When Ta2Cu [I4/mmm] (no spin) is calculated with r2SCAN meta-GGA, the E_form is 0.17 eV atom⁻¹.
When AuAl5Si4 [Pmma] is calculated with r2SCAN meta-GGA, the net spin moment is 0.00 μ_B/atom.
When Ti24CrAl7 [P-6m2] is calculated with r2SCAN meta-GGA, the compression modulus is 115 GPa.
When Ca2MnO4 [I4_1/acd] is calculated with r²SCAN+U, the V/N is 11.5 Å3/atom.
We ran r2SCAN meta-GGA on ZnTa2N4 [P6_3mc] and found that its net spin moment is 0.00 μ_B/atom.
We ran r2SCAN meta-GGA on Sc2TiPd4SbTe3 [P-42m] and found that its modulus of elasticity in shear is 31 GPa and its modulus of elasticity is 83 GPa.
When Zn3ZrO5 [Pca21] is calculated with r2SCAN meta-GGA, the E_form is -2.31 eV atom⁻¹.
We ran r2SCAN meta-GGA on Sc3In2N5 [Cmmm] and found that its E_form is -1.20 eV atom⁻¹.
We ran r2SCAN meta-GGA on La3CrTiN6 [Cm] (remark: the magnetic order is undecided) and found that its largest atom-resolved magnetic moment is 0.82 μ_B, its magnetisation μ0M is 0.07 T and its magnitude of the spin polarization at the Fermi level is 90 %.
We ran r²SCAN+DMFT at 600 K with a fixed double counting, paramagnetic on CoNi4PdB2 [Pmn2_1] (double counting: fixed, bands: r2scan, kelvin: 600) and found that its calculated paramagnetic-phase band gap from dynamical mean-field theory is 0.0 eV, its largest screened local moment along one axis from paramagnetic DMFT is 0.56 μ_B and its maximum DMFT instantaneous local moment √⟨m_z²⟩ is 1.50 μ_B.
We ran r2SCAN meta-GGA on MgRuO4 [I4_1md] (remark: the magnetic order is undecided) and found that its largest atom-resolved magnetic moment is 0.90 μ_B, its magnetisation μ0M is 0.36 T and its energetic preference for ferromagnetism over the lowest-lying alternative ordering is 1 meV per magnetic atom.
We ran r²SCAN+U on Fe2TiO5 [Cmc2_1] and found that its V/N is 16.3 Å3/atom. As measured, Fe2TiO5 (C2/c) has a volume of 10.43 Å³/atom (diffraction).
When WTc2Si [Fm-3m] is calculated with r2SCAN meta-GGA, the volumetric mass density is 12.11 g/cc, the E_compound − E_competing phases is 1 meV atom⁻¹, the cohesive energy (E_coh) is 6.61 eV atom⁻¹ and the density of states at the Fermi level is 0.28 per eV per atom.
When YSbS3 [Pnma] is calculated with rev-vdW-DF2, the E_form is -1.26 eV atom⁻¹.
We ran r2SCAN meta-GGA on Zn2(SeO3)(SeO4) [P1] and found that its V/N is 14.2 Å3/atom.
We ran r2SCAN meta-GGA on La5CuTi2O7S5 [Pmm2] (remark: the magnetic order is undecided) and found that its largest atom-resolved magnetic moment is 0.23 μ_B, its magnetisation μ0M is 0.01 T and its magnitude of the spin polarization at the Fermi level is 18 %.